DFT (r2SCAN) run on Al2SbBi (#122) (remark: without LO-TO splitting) finished: top zone-centre optical mode = 332 cm^-1
PET-OMat-S (machine-learned potential) run on Ca2PdPt3 (#166) finished: volume = 19 Å3/atom
rVV10 run on Bi2Se2Te (#8) finished: volume = 32 Å3/atom [measured: Bi2Se2Te (R-3m): volume 29.43 Å³/atom (diffraction)]
PET-OMat-S (machine-learned potential) run on CaCo3SnGe (P-6m2) (remark: without LO-TO splitting) finished: top zone-centre optical mode = 298 cm^-1